According to r²SCAN+rVV10, BaSrNCl (space group R3m) has a static relative permittivity of 18.4.
At the r²SCAN level, RhSbAs (space group P21/c) shows a static relative permittivity of 34.7.
According to r²SCAN+rVV10, antimony selenoiodide (space group Pnma) has a static relative permittivity of 62.6.
At the HSE06 level, BaLa2O4 (space group Pnma) shows a static relative permittivity of 31.1.
At the r²SCAN+rVV10 level, RbB2F7 (space group P-421m) shows a static relative permittivity of 4.3.
At the r²SCAN level, PbLaO2Cl (space group Cmcm) shows a static relative permittivity of 20.0.
According to r²SCAN+rVV10, Ruddlesden-Popper Rb3Cd2Cl7 has a static relative permittivity of 9.5.
At the r²SCAN+rVV10 level, LiZrPdTl (space group F-43m) shows a static relative permittivity of 28.0.
According to r²SCAN, BaSb2Se2S2 (space group P-1) has a static relative permittivity of 12.0.
At the PBEsol level, gallium(III) sulfide (space group Imm2) shows a static relative permittivity of 10.0. Measurements on Ga2S3 (γ, F-43m) find a static permittivity of 7.5 (298 K, infrared reflectivity).
At the r²SCAN level, Ba2LaVO6 (space group Cmc21) shows a static relative permittivity of 12.6.
According to r²SCAN+rVV10, B2 rubidium chloride has a static relative permittivity of 6.2. Experimentally, RbCl (NaCl type, Fm-3m) has a static permittivity of 5.2.
According to r²SCAN, brannerite-type ZnV2O6 (space group C2/m) has a static relative permittivity of 18.9. As measured, it has a static permittivity of 14.6 (polycrystal, microwave dielectric measurement).
At the r²SCAN level, tricalcium phosphate (space group R-3) shows a static relative permittivity of 24.6. In the lab, Ca3(PO4)2 (α, P21/c) shows a static permittivity of 9.4 (ceramic, microwave frequency, sintered 1500 C for 8 h).
According to r²SCAN, Sr2NCl (space group R-3m) has a static relative permittivity of 13.7.
At the HSE06 level, Rb2Pd(CN)4 (space group P-1) shows a static relative permittivity of 3.7.
At the r²SCAN level, PbBeGeO4 (space group I-4) shows a static relative permittivity of 33.6.
According to r²SCAN+rVV10, TlIBrF (space group P21/m) has a static relative permittivity of 11.9.